{"compound": "CsCl-type RbCl", "system": "(111) biaxial strain, ε = +3%", "method": "DFT-PBE", "static permittivity": 11.9, "measured": "unstrained RbCl (Fm-3m): static permittivity 5 (at 2 MHz)"}
{"compound": "orthorhombic TiNbGe₂", "space_group": "Amm2", "method": "DFT (LDA)", "density of states at the Fermi level [states/eV per atom]": 0.469, "mean Fermi velocity [10⁵ m/s]": 5.486}
{"compound": "rutile HfO2", "space_group": "P42/mnm", "system": "at 3 GPa", "method": "WC", "volume [Å³ per atom]": 12.2, "measured": "HfO2 (P21/c) at ambient pressure: volume 11.53 Å³/atom (diffraction)"}
{"compound": "fluorite-type Al₂Cu", "method": "DFT-PBE", "bulk modulus [GPa]": 98, "measured": "Al2Cu (I4/mcm): bulk modulus 117 GPa (powder, equation of state fit)"}